Simulation summary

monoclinic GaAlO3 / HSE06 / calculated Eg: 5.15 eV; vs observed: GaAlO3 (alloy, R-3c): band gap = 6.45 eV (film, XPS energy-loss onset)